DFT results

PBEsol predicts that Bi2 La1 Pd1 in No. 12 has a unit-cell edge length a of 6.617 Å, a unit-cell parameter b of 6.617 Å and a c lattice constant of 10.16 Å.
r2SCAN predicts that AgGaSTe in I212121 has a unit-cell edge length a of 5.867 Å, a unit-cell parameter b of 6.290 Å and a c lattice constant of 11.15 Å.
r2SCAN+D3(BJ) predicts that InGaSe2 in P3m1 has a unit-cell edge length a of 3.880 Å, a c lattice constant of 16.53 Å, a theoretical density of 5.277 g/cm^3, a ⟨dNN⟩ of 2.555 Å and a mean layer spacing of 8.264 Å.
r2SCAN gives Au substituting for Ru (site 2 of 3) in La2Ru5Si4 in Fmmm (20% Au) a unit-cell edge length a of 5.814 Å, a unit-cell parameter b of 9.968 Å, a c lattice constant of 13.59 Å, a doped-site bond distance d_avg, averaged over the 4 nearest neighbours of 2.528 Å and a volume change per atom of 1.742 %.
r2SCAN predicts that a substitutional Al impurity at the Rh site in Cu1 F6 Rh1 in No. 148 (1/4 substitution) has a unit-cell edge length a of 4.833 Å, a c lattice constant of 13.34 Å, a doped-site bond distance d_avg, averaged over the 6 nearest neighbours of 1.827 Å and a volume change per atom of -1.706 %.
r2SCAN predicts that Hf1 P6 Y5 in No. 12 has a unit-cell edge length a of 6.853 Å, a unit-cell parameter b of 11.86 Å and a c lattice constant of 6.852 Å.
PBEsol gives YCo2In in Pmma a unit-cell edge length a of 4.956 Å, a unit-cell parameter b of 3.941 Å, a c lattice constant of 7.053 Å, a theoretical density of 7.753 g/cm^3, a ⟨dNN⟩ of 2.529 Å and a minimum interatomic distance of 2.410 Å.
r2SCAN gives Be substituting for Si in CrB-type ScSi in Cmcm (5% Be) a unit-cell edge length a of 3.987 Å, a unit-cell parameter b of 9.884 Å, a c lattice constant of 3.663 Å, a doped-site bond distance d_avg, averaged over the 2 nearest neighbours of 2.257 Å and a volume change per atom of -0.205 %.
HSE06+D3 gives Ga2 In1 Se1 Te2 in No. 8 a unit-cell edge length a of 17.76 Å, a unit-cell parameter b of 4.068 Å, a c lattice constant of 10.87 Å, a theoretical density of 5.244 g/cm^3, a ⟨dNN⟩ of 2.573 Å and a conventional unit cell angle β of 108.4 deg.
r2SCAN gives a substitutional P impurity at the C site (site 1 of 7) in C7 Mo3 Nb2 W2 in No. 156 (14.3% P doping) a unit-cell edge length a of 2.983 Å, a c lattice constant of 20.43 Å, a doped-site bond distance d_avg, averaged over the 6 nearest neighbours of 2.425 Å and a volume change per atom of 5.173 %.
r2SCAN predicts that Na1 O5 P1 Te1 in No. 2 has a unit-cell edge length a of 5.609 Å, a unit-cell parameter b of 6.519 Å, a c lattice constant of 6.803 Å, a theoretical density of 4.132 g/cm^3, a ⟨dNN⟩ of 1.723 Å and an average distance d_avg from P to the 4 nearest atoms of 1.542 Å.
HSE06 gives Sr2MgS3 in P-3m1 a unit-cell edge length a of 4.072 Å, a c lattice constant of 9.985 Å, a theoretical density of 3.425 g/cm^3, a ⟨dNN⟩ of 2.845 Å and a minimum interatomic distance of 2.728 Å.
r2SCAN predicts that Ag1 Al6 Ni1 Ti4 in No. 44 has a unit-cell edge length a of 3.898 Å, a unit-cell parameter b of 3.948 Å and a c lattice constant of 23.97 Å.
PBEsol predicts that B4 Mn1 Ta1 in No. 191 has a unit-cell edge length a of 3.045 Å and a c lattice constant of 6.126 Å.
r2SCAN gives a substitutional Sn impurity at the Hf site in C1 Hf1 N3 Ti3 in No. 221 (1/4 substitution) a unit-cell edge length a of 4.347 Å, a doped-site bond distance d_avg, averaged over the 6 nearest neighbours of 2.153 Å and a volume change per atom of 0.247 %.
PBEsol gives a substitutional N impurity at the O site (site 1 of 3) in huntite-type TmAl3B4O12 (1/24 substitution) a unit-cell edge length a of 9.313 Å, a c lattice constant of 7.226 Å, a mean shortest interatomic distance from the doping site of 1.430 Å and a volume change per atom of 0.628 %.
HSE06 gives C8 Si7 Sn1 in No. 25 a unit-cell edge length a of 3.131 Å, a unit-cell parameter b of 6.275 Å and a c lattice constant of 8.877 Å.
r2SCAN predicts that a substitutional Li impurity at the Cu site in Ag3 Cu2 in No. 139 (1/10 substitution) has a unit-cell edge length a of 2.832 Å, a c lattice constant of 18.71 Å, a doped-site bond distance d_avg, averaged over the 12 nearest neighbours of 2.679 Å and a volume change per atom of 0.276 %.
r2SCAN gives Sn2GeSiO8 in P2/m a unit-cell edge length a of 4.531 Å, a unit-cell parameter b of 2.995 Å, a c lattice constant of 9.075 Å, a theoretical density of 6.287 g/cm^3, a ⟨dNN⟩ of 1.876 Å and a conventional unit cell angle β of 91.33 deg.
Experiment gives Pb3 Zr5 (P63/mcm) a = 8.53 Å (Mn5Si3 type). r2SCAN gives Pb3 Zr5 in No. 193 a unit-cell edge length a of 8.623 Å and a c lattice constant of 5.870 Å.
r2SCAN gives a substitutional As impurity at the Te site (next to 2 Hg and 2 Zn) in Hg1 Te4 Zn3 in No. 25 (1/16 substitution) a unit-cell edge length a of 4.362 Å, a unit-cell parameter b of 8.732 Å, a c lattice constant of 6.221 Å, a doped-site bond distance d_avg, averaged over the 4 nearest neighbours of 2.487 Å and a volume change per atom of -1.671 %.
r2SCAN predicts that a substitutional Zn impurity at the Al site (next to 3 As and 1 P) in Al2 As1 Ga4 P5 in No. 156 (1/6 substitution) has a unit-cell edge length a of 3.857 Å, a c lattice constant of 19.23 Å, a doped-site bond distance d_avg, averaged over the 4 nearest neighbours of 2.395 Å and a volume change per atom of -0.338 %.
r2SCAN gives a substitutional Sn impurity at the Se site in zinc blende cadmium selenide (1/16 substitution) a unit-cell edge length a of 6.167 Å, a doped-site bond distance d_avg, averaged over the 4 nearest neighbours of 2.805 Å and a volume change per atom of 1.634 %.
As measured, Sr2CuO2Cl2 (I4/mmm) has a = 3.972, c = 15.613 Å (K2NiF4-type body-centred tetragonal, 300 K, neutron diffraction). r2SCAN predicts that strontium copper oxychloride (Sr2CuO2Cl2) in No. 139 has a unit-cell edge length a of 3.953 Å and a c lattice constant of 15.83 Å.